Computed values

r2SCAN gives RbRu2GeAs (I4mm) a shear modulus G of 27 GPa and a Young's modulus of 66 GPa.

r2SCAN predicts that BaCoO2 (Cmce) has a theoretical density of 6.01 g/cm3, an energy relative to competing phases of 35 meV per atom and a crystal binding energy relative to isolated atoms of 5.09 eV atom⁻¹.

r2SCAN predicts that Cs2MnF6 (Fm-3m) has a calculated min. direct gap of 3.78 eV.

r2SCAN gives MnCr4VS8 (Pm) (remark: the magnetic order is undecided) a max. atomic moment of 4.16 Bohr magnetons, a net magnetization of 0.00 T and an absolute value of the spin polarization at EF of 0.0 %.

r2SCAN predicts that Mn8Co3Ni3Cu2 (Pm-3m) has a mean atomic volume of 12.4 Å^3/atom.

r2SCAN+U gives CrRhSbO6 (P42nm) a theoretical density of 6.46 g/cm3 and an energy relative to competing phases of 24 meV per atom.

PBE gives TbOBr (P4/nmm) a theoretical density of 6.00 g/cm3 and an energy relative to competing phases of -78 meV per atom.

r2SCAN+rVV10 predicts that InZrTe2 (R-3m) has a theoretical density of 6.60 g/cm3, a crystal binding energy relative to isolated atoms of 4.10 eV atom⁻¹ and a D(EF) of 0.593 per eV per atom.

HSE06 gives CsBiHf2O6 (Pmc2_1) a calculated band gap of 5.48 eV.

r2SCAN+U gives Li2VO2F (P-3m1) a max. atomic moment of 1.47 Bohr magnetons and a net magnetization of 0.00 T.

PBE predicts that LuOs2Si (R-3m) has a mean atomic volume of 16.6 Å^3/atom.

r2SCAN+rVV10 predicts that Ag2Se (P2_12_12_1) has a mean atomic volume of 19.6 Å^3/atom. Experimentally, it has a volume of 19.80 Å³/atom (diffraction).

HSE06 predicts that Ba2AcBiO6 (Fm-3m) has a heat of formation of -2.30 eV atom⁻¹.

r2SCAN predicts that PtAuIn3Al (P4/nmm) has a mean atomic volume of 21.4 Å^3/atom.

r2SCAN+U gives Bi4NiCoO8 (P4/n) a max. atomic moment of 2.51 Bohr magnetons, a net magnetization of 0.00 T and a magnetic energy difference ΔE = E_other − EFM (lowest-energy other order) of -3 meV per magnetic atom.

PBE predicts that Ca(OH)2 (Pnma) has a theoretical density of 2.22 g/cm3 and a crystal binding energy relative to isolated atoms of 4.40 eV atom⁻¹. Experiment gives Ca(OH)2 (P-3m1) a density of 2.24 g/cm³ (293 K) and a cohesive energy of 4.3487 eV per atom (298.15 K, enthalpy of atomisation at 298 K).

r2SCANh gives Cu2(OH)F3 (Pc) a heat of formation of -1.61 eV atom⁻¹.

r2SCAN gives K2Cu2HfSe4 (C2/m) a mean atomic volume of 23.2 Å^3/atom.

r2SCAN+rVV10 predicts that Rb4Pb2Ti3O7 (P-1) (no spin) has a calculated min. direct gap of 0.68 eV.

PBE predicts that CsTlPb2F6 (Fm-3m) has a mean atomic volume of 23.3 Å^3/atom.

HSE06 gives Ac2ZnZrO6 (R-3) a calculated min. direct gap of 5.98 eV and a theoretical density of 8.49 g/cm3.

HSE06 gives Tl2AgGaF6 (C2/m) a calculated min. direct gap of 4.69 eV.

r2SCAN gives Li3EuAg2 (P6/mmm) a mean atomic volume of 21.0 Å^3/atom.

r2SCAN+U+rVV10 gives VMo3O6 (R3) a theoretical density of 6.30 g/cm3 and an energy relative to competing phases of 9 meV per atom.